DFT-r2SCAN run on Li2SrSnSe4 (I-42m), Mg substituting for Li, 1 in 8 finished: lattice constant a = 7.049 Å, unit-cell parameter c = 8.379 Å, mean dopant–neighbour distance over the 4 closest atoms = 2.586 Å, ΔV_atom/V_atom = 1.221 %
r²SCAN+rVV10 run on MnPtS4 (P2/m, No. 10) finished: V/N = 18.8 Å3/atom
rVV10 run on CuC4N2H4Cl2 (C2/m, No. 12) finished: V/N = 11.5 Å3/atom [observed: volume 11.66 Å³/atom (293 K, diffraction)]
DFT-r2SCAN run on EuCo2P2 (I4/mmm, No. 139), Ni incorporated on the Co sublattice (Ni_Co), 1 out of 10 (remark: doubtful: it relaxed to a cell whose proportions differ from the given one's by over 8%) finished: substitution energy = -0.08 eV
DFT-r2SCAN run on Sc2Cu4Al5Ga (Cmmm, No. 65) finished: V/N = 15.5 Å3/atom
DFT-r2SCAN run on In4GaAs3Sb2 (R3m, No. 160) finished: lattice constant a = 4.390 Å, unit-cell parameter c = 53.97 Å, mass density = 5.517 g/cm³, mean distance to the closest neighbouring atom = 2.654 Å, closest atom–atom distance = 2.624 Å
HSEsol run on Y2Pd5Si2 (P4/mmm), Zn substituting for Si, 1 in 8 finished: electronic DOS in a window of about ±0.4 eV centered on the Fermi energy = 0.285 states/eV per atom
PET-MAD-S 1.6+D3(BJ) (machine-learned potential) run on FrAu3Se2 (P-3m1), I substituting for Se, 1 in 12 (remark: doubtful: it relaxed to a cell whose proportions differ from the given one's by over 8%) finished: substitution energy = 0.60 eV
DFT-PBEsol run on CsNaHgTe2 (I-4m2), (100) surface, 7.1 Å film finished: ionization energy = 3.91 eV
HSE06+D3(BJ) run on Ga6Te3Se2S (Cm, No. 8), neutral missing Ga atom (v_Ga) (site 2 of 6), 36-site supercell, all Δμ = 0 relative to the elemental phases (remark: doubtful: it includes the strain energy of another functional's geometry) finished: ΔEf = 2.74 eV
optB88-vdW run on In2AlGa3P4As2 (C2, No. 5) finished: reciprocal of the direction-averaged inverse hole effective mass = 0.154 m0
DFT-PBEsol run on PtCo2Rh3Al6 (Cmmm, No. 65) finished: V/N = 12.7 Å3/atom
DFT-PBEsol run on Ti4TaN4 (I4/m, No. 87) finished: electronic DOS in a window of about ±0.2 eV centered on the Fermi energy = 0.435 states/eV per atom, Hill-averaged shear modulus GH = 159.4 GPa, E_Hill = 399.8 GPa, elastic stiffness coefficient c11 = 544.1 GPa, elastic stiffness coefficient c12 = 164.9 GPa, elastic stiffness coefficient c13 = 135.4 GPa
HISS run on GdPt2In (P63/mmc, No. 194), (10-10) face, film thickness 11.8 Å finished: computed band gap Eg = 0.00 eV
r²SCAN+SOC run on LaZr8 (I4/mmm, No. 139), (001) face, film thickness 6.8 Å finished: surface energy = 1.37 J/m²
DFT-r2SCAN run on Ta3Mo2Cr3N4 (P4mm, No. 99) finished: lattice constant a = 3.016 Å, unit-cell parameter c = 15.06 Å
DFT-PBEsol run on Zr3SiO (Cmcm, No. 63) finished: formation energy from the elements = -1.62 eV atom⁻¹
DFT-r2SCAN run on Mo7Ag (P4/mmm, No. 123), neutral B in an interstitial position (B_i), Ag-rich limit, 32-atom supercell finished: ΔEf = 0.87 eV
DFT-r2SCAN run on W4AlIn3O16 (P-1, No. 2) finished: V/N = 11.7 Å3/atom
MN15 run on Th2NAsO (P3m1, No. 156) finished: computed widest gap in the density of states around EF = 2.563 eV, computed ε(lowest unoccupied) − ε(highest occupied) = 2.563 eV
r²SCAN+D3(BJ) run on TaVSn2Se8 (P-1, No. 2) (remark: doubtful: the cell and its end members may not have kept one structure) finished: energy relative to the composition-weighted average of TaSnSe4 and VSnSe4 in their C2/m forms = -23.21 meV per atom
r²SCAN+D3(BJ) run on HfTeHI (R3m, No. 160), two-dimensional structure, 3 monolayers finished: cleaving energy = 0.50 J/m²
DFT-HSE06 run on Ti2W3N5 (P-6m2, No. 187), neutral missing N atom (v_N) (site 3 of 3), 40-site supercell, all Δμ = 0 relative to the elemental phases (remark: doubtful: it includes the strain energy of another functional's geometry) finished: ΔEf = 0.94 eV
r²SCAN+D4 run on Cu2O (Pn-3m, No. 224), (311) face, film thickness 6.4 Å finished: electron affinity (EA) = 4.04 eV [observed: Cu2O (cuprite, Pn-3m): electron affinity 3.1 eV (300 K, approximate)]
rVV10 run on BaSrSI2 (P1) finished: reciprocal of the direction-averaged inverse hole effective mass = 0.676 m0, energy relative to the composition-weighted average of Sr2SI2 and Ba2SI2 in their R-3m forms = 6.267 meV per atom
DFT-r2SCAN run on Li3TaO4 (P2/c, No. 13), P incorporated on the O sublattice (P_O) (5-fold site), 1 out of 16 (remark: doubtful: it includes the strain energy of another functional's geometry) finished: substitution energy = 7.69 eV
DFT-r2SCAN run on Y6In2CO (Fm-3m, No. 225), neutral missing Y atom (v_Y), supercell of 30 atoms finished: mean radial shift ⟨Δr⟩ of the defect's first neighbours (negative if inward) = 0.124 Å, maximum atomic displacement in the host lattice = 0.196 Å
HISS run on LaRuIn (P-62m, No. 189), (10-10) face, film thickness 12.9 Å finished: computed band gap Eg = 0.00 eV
DFT-PBEsol run on ScPdAg (Cmcm, No. 63) finished: electronic DOS in a window of about ±0.4 eV centered on the Fermi energy = 0.466 states/eV per atom
MS-B86bl run on FeCoPtNi (I-4m2, No. 119), (100) face, film thickness 3.7 Å finished: electronic DOS in a window of about ±0.2 eV centered on the Fermi energy = 0.980 states/eV per atom, largest on-site spin moment = 3.212 Bohr magnetons
MS-PBEl run on TaMn4Ru (F-43m, No. 216) (remark: doubtful: the average over energy may be far from the value at the Fermi level itself, and can even change the other way) finished: electronic DOS in a window of about ±0.4 eV centered on the Fermi energy = 1.091 states/eV per atom
DFT-PBEsol run on TiAu4 (C2/m), Ru substituting for Ti, 1 in 6 finished: substitution energy = 3.25 eV